Computed values

Task: estimate the r²SCAN+D4 result for polydymite (Ni₃S₄).
Answer: lattice constant a 9.375 Å
Measurements on it find a = 9.52 Å (spinel).

Q: What does r²SCAN+D4 give for hexagonal VSi₂?
A: The lattice constant a is 4.514 Å and the lattice parameter c is 6.308 Å.
When VSi2 (P6422) is measured, a = 4.571, c = 6.372 Å.

Task: estimate the r2SCAN result for K3NaSn3Se8 (P4/nbm).
Answer: lattice constant a 8.235 Å and lattice parameter c 13.795 Å

Q: What does AM05 give for orthorhombic BiPS₄ (Ibca, orthorhombic)?
A: The lattice constant a is 11.093 Å, the b-axis lattice constant is 10.708 Å and the lattice parameter c is 19.462 Å.
Experimentally, it has a = 10.601, b = 11.112, c = 19.661 Å (diffraction, on the paper's own axes).

Task: estimate the r²SCANh result for orthorhombic CsLiSO₄ (Pnma, orthorhombic).
Answer: lattice constant a 8.646 Å, b-axis lattice constant 5.445 Å and lattice parameter c 9.540 Å
Measurements on CsLiSO4 (Pnma) find a = 8.809, b = 5.449, c = 9.444 Å (diffraction, on the paper's own axes).

Q: What does r²SCAN+D4 give for stage-1 RbC₈?
A: The lattice constant a is 4.946 Å, the b-axis lattice constant is 8.567 Å and the lattice parameter c is 22.468 Å.
As measured, it has a = 4.95, c = 22.78 Å (on the paper's own axes).

Task: estimate the vdW-DF-cx result for orthorhombic Pb₃(B₃O₇)(NO₃) (Pnma, orthorhombic).
Answer: lattice constant a 10.346 Å, b-axis lattice constant 8.038 Å and lattice parameter c 11.038 Å
Measurements on Pb3(B3O7)(NO3) (Pnma) find a = 10.348, b = 7.891, c = 11.212 Å (293 K, diffraction, on the paper's own axes).

Task: estimate the vdW-DF3-opt2 result for CsCl-type CsAu (Pm-3m).
Answer: lattice constant a 4.214 Å
In experiments on it, a = 4.262 Å (diffraction).

Q: What does vdW-DF3-opt2 give for A15 Ti3Ir (Pm-3n)?
A: The lattice constant a is 4.975 Å.
When it is measured, a = 5.01 Å (A15).

Task: estimate the SCAN result for A15 V₃Sn.
Answer: lattice constant a 4.920 Å
Experimentally, it has a = 4.96 Å (X-ray diffraction).

Task: estimate the PBE result for hexagonal La₂O₂S.
Answer: lattice constant a 4.064 Å and lattice parameter c 6.967 Å
Measurements on it find a = 4.062, c = 6.943 Å (hexagonal).

Task: estimate the PBEsol result for vacancy-ordered double perovskite Cs₂TeBr₆.
Answer: lattice constant a 10.871 Å
Measurements on it find a = 10.888 Å (diffraction).

Q: What does vdW-DF3-opt2 give for cubic ZnCr₂O₄ (Fd3̄m, cubic)?
A: The lattice constant a is 8.316 Å.
Experiment gives it a = 8.352 Å (zincochromite, spinel type).

Task: estimate the vdW-DF2 result for beta-Ti₃Au.
Answer: lattice constant a 5.207 Å
Measurements on Ti3Au (Pm-3n) find a = 5.096 Å (A15, X-ray diffraction).

Task: estimate the HSEsol result for orthorhombic NaSc(SeO₃)₂ (Pnma, orthorhombic).
Answer: lattice constant a 12.677 Å, b-axis lattice constant 5.453 Å and lattice parameter c 8.093 Å
In the lab, it shows a = 12.807, b = 5.465, c = 8.141 Å (298 K, diffraction, on the paper's own axes).

Q: What does r²SCAN-L give for Pd3P2S8 (P-3m1)?
A: The lattice constant a is 7.035 Å and the lattice parameter c is 7.374 Å.
Experimentally, it has a = 6.836, c = 7.239 Å (diffraction).

Q: What does BEEF-vdW give for cubic La₂Zr₂O₇ (Fd3̄m, cubic)?
A: The lattice constant a is 10.896 Å.
Experiment gives it a = 10.793 Å (298 K).

Task: estimate the HSE06 result for cotunnite-type SnCl₂.
Answer: lattice constant a 8.203 Å, b-axis lattice constant 4.270 Å and lattice parameter c 10.339 Å
When it is measured, a = 7.793, b = 4.43, c = 9.207 Å (diffraction, on the paper's own axes).

Q: What does LAK give for cubic Ca₃Cr₂Si₃O₁₂ (Ia3̄d, cubic)?
A: The lattice constant a is 12.064 Å.
When Ca3Cr2Si3O12 (Ia-3d) is measured, a = 11.999 Å (garnet, 299 K, X-ray diffraction).

Q: What does PBE give for B1 RbBr?
A: The lattice constant a is 7.018 Å.
When it is measured, a = 6.889 Å (fcc, 298 K).

Task: estimate the AM05 result for orthorhombic CaPtO₃ (Cmcm, orthorhombic).
Answer: lattice constant a 3.142 Å, b-axis lattice constant 9.839 Å and lattice parameter c 7.328 Å
When it is measured, a = 3.126, b = 9.92, c = 7.351 Å (diffraction, on the paper's own axes).

Task: estimate the HSEsol result for monoclinic SrMgF₄ (P2₁, monoclinic).
Answer: lattice constant a 7.447 Å, b-axis lattice constant 16.752 Å, lattice parameter c 7.733 Å and crystallographic angle β 104.92 °

Q: What does vdW-DF3-opt2 give for lacunar spinel GaV4Se8 (F-43m)?
A: The lattice constant a is 10.138 Å.
In the lab, it shows a = 10.141 Å (cubic lacunar spinel, powder, 300 K, x-ray diffraction).

Q: What does r²SCAN+D3 give for half-Heusler MnPtSn (F-43m) (remark: D3 may have made this false)?
A: The lattice constant a is 6.177 Å.
When it is measured, a = 6.264 Å (polycrystal).

Q: What does PBE give for rhombohedral SbI₃?
A: The lattice constant a is 7.674 Å and the lattice parameter c is 23.209 Å.
Measurements on it find a = 7.466 Å (BiI3 type).

Task: estimate the vdW-DF2 result for K2SO4 (Pnma).
Answer: lattice constant a 7.540 Å, b-axis lattice constant 5.862 Å and lattice parameter c 10.198 Å
Measurements on it find a = 7.478, b = 5.77, c = 10.071 Å (296 K, diffraction, on the paper's own axes).

Task: estimate the r²SCAN+D4 result for alpha-Sn (Fd-3m).
Answer: lattice constant a 6.543 Å
Experiment gives it a = 6.5 Å (α (gray tin), diamond, 286 K).

Q: What does optB88-vdW give for rhombohedral NaYbS₂ (R3̄m, rhombohedral)?
A: The lattice constant a is 3.944 Å and the lattice parameter c is 19.672 Å.
When it is measured, a = 3.902, c = 19.91 Å (α-NaFeO2 type, X-ray diffraction).

Q: What does PBE0 give for rhombohedral CsGeBr3 (R3m)?
A: The lattice constant a is 8.020 Å and the lattice parameter c is 10.362 Å.
In the lab, it shows a = 7.899, c = 9.998 Å (powder X-ray diffraction).

Task: estimate the revTPSS result for wurtzite-derived BeSiN₂.
Answer: lattice constant a 4.985 Å, b-axis lattice constant 5.758 Å and lattice parameter c 4.688 Å
Experiment gives it a = 4.977, b = 5.747, c = 4.674 Å (diffraction, on the paper's own axes).

Q: What does vdW-DF-cx give for half-Heusler LuPtBi?
A: The lattice constant a is 6.592 Å.
In experiments on it, a = 6.586 Å (295 K, powder X-ray diffraction refinement).

Task: estimate the PBE+D3 result for Eu9MgB20O41S2 (P63/m).
Answer: lattice constant a 8.287 Å and lattice parameter c 25.081 Å